Simulation summary

Crystal	Space group	System	Theory	Remark	Result	measured
CaHg2Cd2S5	Imm2, orthorhombic	-	DFT-HSE06	-	formation energy from the elements -0.81 eV atom⁻¹	-
CsKCdO2	C2/m, monoclinic	-	DFT-PBEsol	-	mh* (harmonic average over directions) 2.456 m0; arithmetic mean of the Voigt and Reuss shear moduli 10.74 GPa; Young's modulus (Voigt–Reuss–Hill average) 29.23 GPa; polycrystalline Poisson's ratio ν (Hill average) 0.361; longitudinal sound speed in the polycrystalline material 3.255 km s⁻¹	-
ordered Ga0.5Al0.5BN2	R3m, rhombohedral	at a pressure of 5 GPa	DFT-r2SCAN	-	relative change in volume ΔV/V0 -1.869 %	-
Ti2Cu3	C2/m	-	WC	doubtful: it includes the strain energy of another functional's geometry	formation energy from the elements -0.03 eV atom⁻¹	Ti2Cu3 (P4/nmm): formation enthalpy -46.8 kJ/mol (calorimetry)
Ag2CuRu	I-4m2, tetragonal	-	DFT-PBEsol	-	lowest zone-centre optic mode frequency (negative when imaginary) 132.9 cm⁻¹	-
anti-CdI2-type Ti2O	P-3m1	+3% shear strain between [11-20] and [1-100]	DFT-PBEsol	without LO-TO splitting	highest Γ-point phonon frequency 512 cm⁻¹	-
Hg2BC2	I4/mmm, tetragonal	-	DFT (LDA)	-	N(E) within ~0.2 eV of EF 0.245 states/eV per atom	-
InAl2P2As	I-4m2, tetragonal	-4.5% equibiaxial strain in (110), other strain components zero	GW (G0W0 from r2SCAN)	-	computed min. direct gap 2.315 eV	-
Ti2NiH2	I4/mmm	-	DFT-HSE06	doubtful: it relaxed to a cell whose proportions differ from the given one's by over 8%	lowest zone-centre optic mode frequency (negative when imaginary) 77.02 cm⁻¹	-
magnesium acetylide	C2/m, monoclinic	-	DFT (LDA)	-	V/N 11.4 A^3/atom	-
Si5Ge	I-4m2, tetragonal	-	PET-MAD-S 1.6 (machine-learned potential)	-	V/N 20.6 A^3/atom	-
Sc2SbAsO6	R3m, rhombohedral	biaxially strained by -0.8% in the (10-10) plane	DFT-r2SCAN	-	lowest zone-centre optic mode frequency (negative when imaginary) 74.35 cm⁻¹	-
scheelite-type barium molybdate	-	-	DFT-PBEsol	-	arithmetic mean of the Voigt and Reuss shear moduli 25.20 GPa; Young's modulus (Voigt–Reuss–Hill average) 66.78 GPa; C11 97.55 GPa; C12 57.76 GPa; C13 45.49 GPa	-
PtSSe	R-3m, rhombohedral	+1.8% shear, axes [1-100] and [0001]	DFT-r2SCAN	-	computed min. direct gap 0.927 eV	-
BSe	P-3m1	-	PBEsol+D3(BJ)	-	V/N 15.3 A^3/atom	-
MgCd3Zn2S6	P3m1, trigonal	-	PET-MAD-S 1.6 (machine-learned potential)	without LO-TO splitting	highest Γ-point phonon frequency 397 cm⁻¹	-
TaAu	Cmcm	-	DFT-PBEsol	-	V/N 17.1 A^3/atom	-
InAl2N3	P3m1, trigonal	-	DFT-r2SCAN	-	V/N 12.1 A^3/atom	-
TaNbMn	Imma, orthorhombic	-	DFT-r2SCAN	-	lowest zone-centre optic mode frequency (negative when imaginary) 87.73 cm⁻¹	-
α-AuO2F6	-	at a pressure of 4 GPa	HSE06+D3(BJ)	-	V/N 11.8 A^3/atom	AuO2F6 (P-1) at ambient pressure: volume 13.06 Å³/atom (diffraction)
Au2HgGeTe4	I-42m	-	DFT-r2SCAN	-	V/N 31.7 A^3/atom	-
ZnInAlTe4	I-4, tetragonal	-	DFT-HSE06	-	formation energy from the elements -0.55 eV atom⁻¹	-
BeCuGe2As4	I-42m	-	DFT-r2SCAN	-	computed band gap Eg 0.00 eV	-
LaAl2Sb	P4/mmm, tetragonal	-	RPA@r2SCAN	-	formation energy from the elements -0.48 eV atom⁻¹	-